| compound | space group | system | experiment | method | remark | cell volume per atom [Å³ per atom] |
|---|---|---|---|---|---|---|
| ordered SnSi<sub>1.5</sub>Ge<sub>0.5</sub>C<sub>2</sub> | R3m, no. 160 | +0.5% biaxial strain in the (0001) plane | - | DFT-PBEsol | - | 14.5 |
| AlB<sub>2</sub>N<sub>2</sub>P | P3m1, no. 156 | - | - | DFT-r2SCAN | - | 9.6 |
| tin zinc oxide Sn<sub>5</sub>ZnO<sub>6</sub> | Pmm2, no. 25 | -2% uniaxial strain along [010] | - | PBE+D3(BJ) | - | 17.3 |
| AlB<sub>5</sub>N<sub>6</sub> | P3m1, no. 156 | - | - | MACE-MPA-0 (machine-learned potential) | - | 6.7 |
| rosiaite-type CaSb<sub>2</sub>O<sub>6</sub> | - | +2.25% uniaxial strain along [1-100] | unstrained CaSb2O6 (P-31m): volume = 13.27 Å³/atom (294 K, diffraction) | SevenNet-0 (machine-learned potential) | - | 14.0 |
| ordered Si<sub>1.5</sub>Ge<sub>0.5</sub>Ga | F222, no. 22 | - | - | DFT-r2SCAN | - | 16.8 |
| ordered Si<sub>0.25</sub>Ge<sub>0.75</sub>O<sub>2</sub> | Immm, no. 71 | - | - | RPBE | - | 9.6 |
| BiRu2AsO6 | R3 | - | - | DFT-PBEsol | - | 11.5 |
| tin sulfide SnS<sub>2</sub> | I-42d, no. 122 | - | - | DFT (LDA) | - | 25.3 |
| 4H-SiC | P63mc | started as P63mc (form 1) | SiC (R3m): volume = 10.36 Å³/atom (diffraction) | non-SCC DFTB (tight binding) | - | 10.5 |
| Cd<sub>3</sub>Hg<sub>3</sub>Be<sub>5</sub>ZnS<sub>12</sub> | P31m, no. 157 | - | - | MACE-MPA-0 (machine-learned potential) | - | 20.5 |
| ordered Mg<sub>0.5</sub>Cd<sub>0.5</sub>CuO<sub>2</sub> | R3m, no. 160 | - | - | PET-OMat-S (machine-learned potential) | - | 13.0 |
| β-MoGe<sub>2</sub> | - | - | MoGe2 (Pnma): volume = 15.65 Å³/atom (diffraction) | PET-OMAD-S (machine-learned potential) | - | 14.8 |
| Ge<sub>2</sub>BiSbTe<sub>5</sub> | Cm, no. 8 | - | - | DFT-PBEsol | - | 30.5 |
| WGeSi2O8 | C2/m | -0.5% uniaxial strain along [010] | - | DFT-PBEsol | - | 9.2 |
| Sc2BGe2 | I4/mmm | - | - | SevenNet-0 (machine-learned potential) | doubtful: it relaxed to a cell whose proportions differ from the given one's by over 8% | 22.0 |